Compound, Space group, Case, Functional, Remark, Result, measured
Ba2Ca2Au4BiSb3, Cm, -, optB88-vdW, doubtful: it includes the strain energy of another functional's geometry, formation energy -0.86 eV per atom, -
Cs4RbCuSb2, "R-3m, No. 166", +2% [1-100] uniaxial strain, r2SCAN, doubtful, hole mass (harmonic mean over directions) 0.956 m_e, -
In2Te3, "Cmc21, No. 36", -0.5% equibiaxial strain in (001), BEEF-vdW, -, volume 36.8 Å³ per atom, unstrained In2Te3 (F-43m): volume = 35.18 Å³/atom (diffraction)
Cd3Hg4STe6, "R3m, No. 160", -, HSE06, -, calculated band gap 0.42 eV, -
Sn3Pb5O8, I4mm, -, LDA, -, formation energy -1.39 eV per atom, -
SrNi2Si2, "I4/mmm, No. 139", -, r2SCAN, -, density of states within about 0.2 eV of the Fermi level 0.551 states/eV per atom, -
Ti2FeIr2CuGa2, "P-4m2, No. 115", "P-4m2 ordering, 67% unlike pairs", PBEsol, -, net magnetic moment 0.12 μB per atom, -
Mo4Co2NiAg, "Pmm2, No. 25", -, r²SCAN+rVV10, -, density of states within about 0.4 eV of the Fermi level 0.833 states/eV per atom, -
SnGe7Se4Te4, "Pm, No. 6", -, rev-vdW-DF2, -, formation energy -0.16 eV per atom, -
InGaB2As4, "P1, No. 1", +1.5% equibiaxial strain in (001), r2SCAN, -, longest distance from In to its first shell of neighbours 2.564 Å; strain normal to the (001) plane -1.311 %, -
Rb3NbO4, "I-42m, No. 121", "+4.5% (100) biaxial strain, out-of-plane dimension fixed", evGW0@r²SCAN, -, calculated band gap 5.09 eV, -
LaVSe4, "I41/a, No. 88", -, r2SCAN, -, density 5.125 g/cm³; mean distance to the nearest neighbour 2.419 Å; lattice constant a 6.547 Å; lattice constant c 15.29 Å; mean distance from the Se site to its first shell of neighbours 2.283 Å, -
USn3, "Pm-3m, No. 221", -, HSE06, not the ground state; doubtful, volume 25.9 Å³ per atom, volume = 24.38 Å³/atom (diffraction)
YPd5Al4, "P4/mmm, No. 123", -, PET-OMat-S (machine-learned potential), -, volume 15.8 Å³ per atom, -
Cu2CrSe4, "Ama2, No. 40", -, LDA, -, net magnetic moment 0.14 μB per atom, -
C10H7Sb3, "P-1, No. 2", -, rVV10, -, volume 15.0 Å³ per atom, -
A15 Nb3Sn, -, +3% equibiaxial strain in (001), r2SCAN, doubtful, energy relative to the unstrained cell 19.02 meV/atom, -
Ni3O4, "Cmmm, No. 65", -, r2SCAN, -, volume 9.4 Å³ per atom, -
zircon-type LuVO4, I41/amd, +1% uniaxial strain along [110], r2SCAN, -, mean transverse strain -0.389 %, -
Y4FeZn3, "P4/mmm, No. 123", -, PBEsol, -, density 6.022 g/cm³; mean distance to the nearest neighbour 2.987 Å; lattice constant a 3.451 Å; lattice constant c 14.07 Å; mean distance from the Y site to its first shell of neighbours 3.147 Å, -
IrTe6Cl3, R-3c, -, HSE06@PBE, -, calculated smallest direct gap 1.915 eV, -
HgIrF6, R-3, -, LDA, doubtful: the smearing may have much effect on the result, spin polarisation near the Fermi level -82.92 %; largest spin moment on one atom 0.559 μB, -
B2PAs, "I-42d, No. 122", -, GFN1-xTB (tight binding), -, hole mass (harmonic mean over directions) 0.218 m_e, -
Cs2PdS2, "Immm, No. 71", -, HLE17, doubtful, hole mass (harmonic mean over directions) 1.668 m_e, -
CaV3O8, "C2/m, No. 12", -, r2SCAN, -, formation energy -2.78 eV per atom, -
Sr2ScRuO6, "C2/m, No. 12", -, r2SCAN, -, net magnetic moment 0.30 μB per atom, -
SrAuSe2, "C2/m, No. 12", -, HSE06, -, volume 28.1 Å³ per atom, -
Nb2RuAl3, P63/mmc, -, LDA, -, density of states within about 0.4 eV of the Fermi level 0.657 states/eV per atom, -
V4WC4N, "R-3m, No. 166", -, HSEsol, -, density of states within about 0.2 eV of the Fermi level 0.379 states/eV per atom, -
AgTaO3, "C2/m, No. 12", -, r2SCAN, -, lattice constant a 10.36 Å; lattice constant b 3.794 Å; lattice constant c 6.899 Å; density 8.410 g/cm³; mean distance to the nearest neighbour 1.983 Å; β of the conventional cell 101.0 °, AgTaO3 (perovskite type): density = 9.244 g/cm³ (X-ray cell volume)
Y2Co3RuGe4, "P-4m2, No. 115", -, PET-OMat-S (machine-learned potential), -, formation energy -0.61 eV per atom, -
GaO, "Imm2, No. 44", -, r²SCAN-L, -, volume 15.5 Å³ per atom, -